Simulation summary

1. LaPdGe2 in Cmcm: r2SCAN elongation of the equilibrium shape 1.14, flatness of the equilibrium shape 1.05, share of the equilibrium shape on its main form of face 48 %, mean surface energy of the equilibrium shape 1.001 J/m², formation energy of a 5 nm particle -0.717 eV per atom, sphericity of the equilibrium shape 0.94
2. CaHgO2 in R-3m: r2SCAN density 6.56 g/cm³, energy above competing phases -110 meV/atom, cohesive energy 3.98 eV/atom
3. BaK2O7Ta2 in I4/mmm: r2SCAN density 6.48 g/cm³, energy above competing phases -33 meV/atom, cohesive energy 6.29 eV/atom
4. FeKO2 in Immm: r2SCAN+U formation energy -1.68 eV/atom [expt.: FeKO2 (Pbca): formation enthalpy = -691 kJ/mol (298 K, thermochemical tables)]
5. CrB-type BNb(001) slab: r2SCAN+rVV10 work function 3.50 eV [expt.: BNb (Cmcm): work function = 3.61 eV (298 K)]
6. ZrAu4 in I4/m: r2SCAN volume 18.0 Å³/atom
7. Co3La4O9(001) slab in Pnma: r2SCAN surface energy 1.04 J/m2
8. D03 Fe3Co in Fm-3m: r2SCAN formation energy -0.12 eV/atom
9. Ce6O12Y in R-3, neutral Ce vacancy (V_Ce), Ce-rich: r2SCAN formation energy 7.92 eV
10. Rb2Pd3S4 in Fddd: r2SCAN magnetic moment 0.00 μB/atom
11. Bi5CuS8 in C2: the study of doping limits (r2SCAN+rVV10, against HSE06's band edges) n-type doping limit below the conduction-band bottom -0.05 eV, p-type doping limit above the valence-band top 0.65 eV
12. Mg6PdIn3 in P21/m: r2SCAN volume 21.0 Å³/atom
13. Ho2Tl3 in P4/m: r2SCAN formation energy -0.38 eV/atom
14. Au2Cd3 in P-3m1: r2SCAN bulk modulus 85 GPa
15. Al7GaO12 in R-3, substitutional Na impurity at the Ga site (Na_Ga): r2SCAN, against HSE06's band edges defect's deepest level, from the nearer band edge 2.47 eV
16. Ca3MgSe4 in P4/mmm: G₀W₀@r2SCAN (with r2SCAN's spin-orbit coupling added) calculated least direct gap by G0W0 with spin-orbit coupling 3.83 eV, calculated excess of the least direct gap over the band gap by G0W0 with spin-orbit coupling 0.00 eV
17. wurtzite GaN in P63mc: r2SCAN calculated least direct gap 2.35 eV [expt.: band gap = 3.44 eV (hexagonal, 298 K)]
18. Eu3NbO6 in P2_1/c: r2SCAN (remark: without spin-orbit coupling) calculated band gap 0.06 eV
19. BeCdTe2 in I-42d: G0W0 with spin-orbit coupling calculated band gap 2.76 eV
20. Sm2W2C3 in C2/m: r2SCAN shear modulus 106 GPa, Young's modulus 264 GPa
21. Gd2Pt(001) slab in Pnma: the study of a molecule's splitting in DFT (r2SCAN, on a path from the gas that only a learned potential relaxed) (remark: on (001)) barrier to splitting gaseous H2S in r2SCAN 0.00 eV
22. HfRh2Si in Fm-3m: r2SCAN volume 14.9 Å³/atom
23. Hg2Ge2As3P in C2, (100) surface: r2SCAN+rVV10 surface energy 0.69 J/m2
24. Ba3NiO4 in R-3: r2SCANh calculated least direct gap 2.97 eV, density 6.03 g/cm³, energy above competing phases 21 meV/atom
25. Li4Sn4Tb3 in Immm: r2SCAN density 6.63 g/cm³, energy above competing phases -16 meV/atom, states at Fermi level 0.23 per eV per atom
26. AsPSnZn in Cc: derived from HSE06, and from the study of doping limits (r2SCAN+rVV10, against HSE06's band edges) span between the two doping limits 1.28 eV
27. NbTe4Zr in C2/m: rev-vdW-DF2 calculated band gap 0.00 eV
28. Be8ReS16Zn7 in P1: r2SCAN (remark: the magnetic order is undecided) magnetic moment 0.03 μB/atom
29. LiCoAs in P4/nmm: r2SCAN+rVV10 magnetic moment 0.00 μB/atom
30. Ba3CaRu2O9 in P63/mmc, interstitial K: r2SCAN binding energy of one added K atom -2.03 eV, voltage for one added K atom -2.03 V, volume that one added K atom takes up 30.2 Å³, change of the cell's net moment with one K atom added 1 μB
31. Mo7SnW24 in Fm-3m: r2SCAN bulk modulus 303 GPa
32. PbS3 in Aea2: r2SCAN+rVV10 formation energy -0.27 eV/atom